DFT results

We ran LDA on Hf3CN2 (space group P-3m1, No. 164) and found that its volume is 11.4 Å³/atom.
Measurements on CuAlSe2 (I-42d) find a volume of 21.54 Å³/atom (diffraction). When chalcopyrite CuAlSe2 is calculated with PBE+D3(BJ), the volume is 21.5 Å³/atom.
When SnSi2 (space group P6/mmm, No. 191) is calculated with PET-OMAD-S (machine-learned potential) (remark: doubtful: it relaxed to a cell whose proportions differ from the given one's by over 8%), the volume is 19.5 Å³/atom.
In the lab, BAs (F-43m) shows a volume of 13.63 Å³/atom (diffraction). When cubic BAs (space group F-43m) is calculated with PBE, the volume is 14.0 Å³/atom.
We ran MACE-MPA-0 (machine-learned potential) on Hf2NbTi5Si8 (space group Pmm2, No. 25) and found that its volume is 15.6 Å³/atom.
When MgZnSiO4 (space group C2/m, No. 12) (under uniaxial strain of -1% in the [010] direction) is calculated with CHGNet 0.3.0 (machine-learned potential), the volume is 10.9 Å³/atom.
We ran PBE+D3 on LuInO3 (space group C2/m, No. 12) and found that its volume is 14.0 Å³/atom.
In the lab, unstrained YAlO3 (P63/mmc) shows a volume of 12.34 Å³/atom (diffraction). When YAH (YAlO3) (under uniaxial strain of -1.6% in the [1-100] direction) is calculated with r2SCAN, the volume is 11.7 Å³/atom.